Computed values

Task: estimate the HSE06 result for Ba2LiScO4 in P4/mmm.
Answer: theoretical minimum direct band gap 3.193 eV

Q: What does PBEsol give for L10 NiFe?
A: The DOS near E_F (about ±0.2 eV) is 0.640 states/eV per atom, the mean magnitude of the group velocity on the Fermi surface is 4.585 10⁵ m/s, the DOS spin polarization near E_F is -30.37 % and the maximum local spin moment is 2.533 Bohr magnetons.
Experiment gives NiFe (alloy, Fm-3m) an ordered moment of 2.6 μB (for Fe, neutron diffuse scattering).

Task: estimate the r2SCAN result for AlTaO4 in Cmc21 (remark: doubtful).
Answer: direction-averaged hole mass m_h (harmonic mean) 1.318 m_e

Q: What does GW (G₀W₀@PBE) give for magnesite (MgCO3) in R-3c (+3.6% uniaxial strain along [11-20])?
A: The theoretical band-gap energy is 8.24 eV.

Q: What does PBEsol give for In5Cl9 in R-3c ((0001)-plane biaxial strain: +2.4%, cell clamped out of plane)?
A: The average nearest-neighbour interatomic distance is 2.647 Å, the shortest Cl nearest-neighbour distance is 2.431 Å and the longest Cl–neighbour distance in the first coordination sphere is 2.664 Å.

Q: What does PBEsol give for ZrAg in R-3m?
A: The volume is 19.2 A^3/atom.
Experiment gives ZrAg (P4/nmm) a volume of 19.85 Å³/atom (diffraction).

Q: What does PBE give for PtNi3GeSi3 in Pm (uniaxially strained by +3% along [100])?
A: The DOS near E_F (about ±0.2 eV) is 0.312 states/eV per atom.

Task: estimate the PBEsol result for Sr3CuFe2O6 in P4/mmm (biaxially strained by +1.6% in the (001) plane).
Answer: length of lattice vector a 3.916 Å, c 10.22 Å, ρ 5.658 g/cm3, average nearest-neighbour interatomic distance 2.111 Å, shortest O nearest-neighbour distance 1.958 Å and longest O–neighbour distance in the first coordination sphere 1.960 Å

Q: What does LDA give for spinel Ge3N4?
A: The length of lattice vector a is 8.184 Å, the ρ is 6.638 g/cm3 and the average nearest-neighbour interatomic distance is 1.914 Å.
When it is measured, a = 8.213 Å (powder, X-ray diffraction) and the density is 6.57 g/cm³ (γ, spinel).

Task: estimate the PBE result for L12 PtNi3 in Pm-3m.
Answer: average nearest-neighbour interatomic distance 2.585 Å, length of lattice vector a 3.655 Å and average nearest-neighbor distance at the 12-coordinate Ni site 2.585 Å
In experiments on it, a = 3.67 Å (cP4).

Task: estimate the MACE-MPA-0 (machine-learned potential) result for SnSi3O8 in Immm.
Answer: volume 9.2 A^3/atom

Task: estimate the SevenNet-l3i5 (machine-learned potential) result for RuNiAl2 in P21.
Answer: formation energy per atom -0.63 eV per atom

Q: What does PBEsol give for L12 HfRh3 ((001)-plane biaxial strain: -3.6%, cell clamped out of plane)?
A: The DOS near E_F (about ±0.2 eV) is 0.810 states/eV per atom, the mean magnitude of the group velocity on the Fermi surface is 4.692 10⁵ m/s, the elastic strain energy is 73.68 meV/atom and the average in-plane stress (σ_xx + σ_yy)/2 (tensile > 0) is -24.41 GPa.

Task: estimate the LDA result for FeNbS4 in Pm (remark: doubtful: it includes the strain energy of another functional's geometry).
Answer: formation energy per atom -0.89 eV per atom

Q: What does rev-vdW-DF2 give for ZrMoS4 in P2/m?
A: The volume is 19.4 A^3/atom.

Task: estimate the LDA result for W3MoS2Se6 in Pm (remark: doubtful: it includes the strain energy of another functional's geometry).
Answer: formation energy per atom -0.74 eV per atom

Q: What does AM05 give for KLaRu2O6 in P4/mmm (remark: doubtful)?
A: The maximum local spin moment is 0.004 Bohr magnetons.

Task: estimate the PBE result for Hf3Mo2Ga3 in P63/mcm.
Answer: theoretical band-gap energy 0.00 eV

Task: estimate the PBEsol+D3(BJ) result for InGaO3 in R-3 (+2% biaxial strain in the (0001) plane).
Answer: volume 11.4 A^3/atom
In the lab, unstrained InGaO3 (P63/mmc) shows a volume of 11.42 Å³/atom (diffraction).

Task: estimate the r2SCAN result for wurtzite BeSe in P63mc (+1.5% biaxial strain in the (0001) plane).
Answer: volume 17.7 A^3/atom

Task: estimate the PBE+D3(BJ) result for WS2 in P-3m1.
Answer: formation energy per atom -0.66 eV per atom
As measured, WS2 (P63/mmc) has a formation enthalpy of -259.41 kJ/mol (298 K).

Task: estimate the WC result for cubic SrSnO3 in Pm-3m (remark: doubtful: it includes the strain energy of another functional's geometry).
Answer: formation energy per atom -2.25 eV per atom

Task: estimate the HSE06 result for CaCl2 in Fm-3m (same cell size and shape as SrCl2).
Answer: theoretical minimum direct band gap 6.272 eV
In experiments on unstrained CaCl2 (Pnnm), the band gap is 10.5 eV (single crystal, XPS and quantum yield).

Task: estimate the PBEsol result for a 2D sheet of PdSe2.
Answer: direction-averaged hole mass m_h (harmonic mean) 1.029 m_e and in-plane ⟨Y_2D⟩ 48.44 N/m